GW (G0W0@r2SCAN) gives CaYCuSeS2 (space group Cmcm, No. 63) a calculated bandgap energy of 2.54 eV.
HSE06 predicts that MgNi2SbO6 (space group R3, No. 146) has a calculated bandgap energy of 0.22 eV.
r2SCAN gives LuFe2 (space group P63/mmc, No. 194) an elastic constant C33 of 132 GPa.
r2SCAN gives Ca2AuAl7 (space group P-4m2, No. 115) a Vzz(Au) of -10.7 ×10²¹ V/m² and a ηQ(Au) of 0.00.
r2SCAN+rVV10 gives Ba4AsS2 (space group Cmcm, No. 63) a S 3p orbital occupancy per atom of 5.5 and a band center ε_3p − E_VBM of occupied S states of -3.55 eV.
r2SCAN gives the 193Ir Mössbauer spectrum of Ti2Mn2CoIrGe2 (space group P-4m2, No. 115) a quadrupole splitting (QS) at the Ir site of 0.29 mm/s, a Vzz(Ir) of 1.86 ×10²¹ V/m² and a ηQ(Ir) of 0.00.
r2SCAN predicts that La2AgAuSi2 (space group P-6m2, No. 187) has a Vzz(Au) of 48.4 ×10²¹ V/m², a ηQ(Au) of 0.00, a modulus of the gold nuclear quadrupole coupling e²Qq/h of 640 MHz and an Au NQR frequency ν_NQR (highest line) of 320 MHz.
r2SCAN+rVV10 with HSE06 band edges predicts that a Sr self-interstitial in SrCa2Se3 (space group P-3m1, No. 164) (in the growth regime where the defect forms most readily) (remark: further charges may be stable) has a formation energy in the +2 charge state with the Fermi level at the valence band maximum of -1.10 eV, a formation energy in the +1 charge state with the Fermi level at the valence band maximum of 1.68 eV and a formation energy in the 0 charge state with the Fermi level at the valence band maximum of 4.60 eV.
r2SCAN+rVV10 with HSE06 band edges gives a film of P3121 GeO2 (10-10) on Pnma BaBr2 (001) a VBO (film relative to the substrate) of -2.18 eV and a CBO (film relative to the substrate) of -1.94 eV.
r2SCAN predicts that Au2ZnGa (space group C2/c, No. 15) has a Vzz(Au) of -16.4 ×10²¹ V/m², a ηQ(Au) of 0.30, a modulus of the gold nuclear quadrupole coupling e²Qq/h of 217 MHz and an Au NQR frequency ν_NQR (highest line) of 110 MHz.
r2SCAN predicts that the 193Ir Mössbauer spectrum of TaNi2Ir (space group P4/mmm) has a quadrupole splitting (QS) at the Ir site of -1.75 mm/s, a Vzz(Ir) of -11.3 ×10²¹ V/m² and a ηQ(Ir) of 0.00.
r2SCAN + spin-orbit coupling gives CaFe2Al2B (space group P4/mmm, No. 123) a magnetic anisotropy energy density of 0.067 MJ/m³ and an anisotropy energy E_ani of 0.019 meV per magnetic atom.
r2SCAN + spin-orbit coupling predicts that Y3FeIn3Ge2 (space group P-62m, No. 189) has an Y orbital moment for magnetization along the c axis of -0.006 μ_B and a Fe orbital moment for magnetization along the c axis of 0.065 μ_B.
G0W0 and the Wannier-Mott model, for the lowest exciton, which may be dark or indirect predicts that tetragonal CsAuCl3 perovskite (space group I4/mmm) (on the r2SCAN+rVV10 structure) (remark: with the binding by the Wannier–Mott model) has a calculated optical band gap of 1.11 eV.
HSE06 + spin-orbit coupling gives n-type conduction in Ba3(BO3)As (space group P63/mmc, No. 194) a maximum S²σ/τ at 900 K of 48 ×10¹⁰ W/(m K² s).
r2SCAN predicts that the 193Ir Mössbauer spectrum of Y2ScIr2 (space group P4/mbm, No. 127) has a quadrupole splitting (QS) at the Ir site of -2.53 mm/s, a Vzz(Ir) of -16.3 ×10²¹ V/m² and a ηQ(Ir) of 0.19.
r2SCAN gives BiMgF6 (space group R-3) an energy above the hull (EAH) of 68 meV/atom, a cohesive energy per atom of 3.93 eV atom⁻¹ and a ΔEf with SOC of -2.695 eV atom⁻¹.
r2SCAN gives CsPuSF2 (space group Cmcm, No. 63) a ηQ(S) of 0.13.
r2SCAN predicts that Li2TiIr2ZnGa2 (space group P-4m2) has a Vzz(Ir) of 2.83 ×10²¹ V/m².
r2SCAN+rVV10 predicts that TlAg2AuBr8 (space group P-1, No. 2) has a modulus of the gold nuclear quadrupole coupling e²Qq/h of 69.4 MHz and an Au NQR frequency ν_NQR (highest line) of 35.6 MHz.
r2SCAN+rVV10 predicts that the 197Au Mössbauer spectrum of CsCdAuS2 (space group Cmme, No. 67) has a quadrupole splitting (QS) at the Au site of -5.85 mm/s, a Vzz(Au) of -53.7 ×10²¹ V/m² and a ηQ(Au) of 0.41.
r2SCAN + spin-orbit coupling predicts that Mg3Rh5 (space group Cmmm, No. 65) has a magnetic anisotropy energy density of 0.33 MJ/m³ and an anisotropy energy E_ani of 0.24 meV per magnetic atom.
HSE06 predicts that bismuth manganite (space group C2/c, No. 15) has a calculated bandgap energy of 2.14 eV. Measurements on it find a band gap of 0.9 eV (monoclinic distorted perovskite, powder, soft X-ray emission and absorption).
r2SCAN+rVV10 shifted to the HSE06 gap predicts that Rb2CeScSe4 (space group P2/m, No. 10) has a n(0) of 2.14, a high-frequency dielectric constant of 4.58, a n at 589 nm of 2.22, an optical anisotropy Δn in the long-wavelength limit of 0.116, an optical anisotropy Δn (589 nm) of 0.146 and an optical absorption edge at 1 μm⁻¹ (direct transitions only) of 2.70 eV.
r2SCAN + spin-orbit coupling gives Ba2Ca2BiPO (space group I4mm, No. 107) (remark: The undoped crystal's own electrons and holes change the coefficient by 10 μV/K or more up to 10¹⁸ per cm³ at 300 K, up to 10¹⁹ at 600 K and up to 10¹⁹ at 900 K, and the second set's often at heavier doping and lower temperature too. Those values hang on the gap, and on giving electrons and holes the same relaxation time. r2SCAN usually makes a gap too narrow. HSE06 gives these bands a gap of 0.37 eV) an intrinsic thermopower at room temperature of -18 μV K⁻¹.
r2SCAN with HSE06 band edges predicts that a film of Ca2In on Ga2AsP (110) (remark: this method failed its lab check) has an electron injection barrier of 1.12 eV and a hole injection barrier of 0.69 eV.
r2SCAN with HSE06 band edges gives S incorporated on the Cl sublattice in KZn2(BO3)Cl2 (space group R32, No. 155) a charge-state transition level (+2/+1) referenced to the VBM of 0.47 eV, a charge-state transition level (+2/+1) under the CBM of 5.12 eV, a charge-state transition level (+1/0) referenced to the VBM of 1.38 eV and a charge-state transition level (+1/0) under the CBM of 4.21 eV.
r2SCAN+rVV10 gives Y5AuSb2 (space group Pnma, No. 62) a Vzz(Au) of 14.2 ×10²¹ V/m², a ηQ(Au) of 0.84, a modulus of the gold nuclear quadrupole coupling e²Qq/h of 188 MHz and an Au NQR frequency ν_NQR (highest line) of 105 MHz.
r2SCAN + spin-orbit coupling gives Fe4Rh3 (space group I4/mmm, No. 139) a magnetic anisotropy energy density of -0.50 MJ/m³ and an anisotropy energy E_ani of -0.071 meV per magnetic atom.
r2SCAN predicts that Li2NbO3 (space group P-1, No. 2) has a modulus of rigidity (G) of 87.7 GPa, a Young's modulus of 215 GPa, a transverse contraction ratio of 0.22, a ρ of 4.57 g/cm³, a K of 115 GPa and an elastic anisotropy (universal index) of 1.1.
r2SCAN predicts that a film of Yb3Si5 on 6H-SiC (000-1) has a specific interface energy γi of 1.77 J/m².
r2SCAN gives K6CuF12 (space group R-3, No. 148) a calculated bandgap energy of 0.83 eV.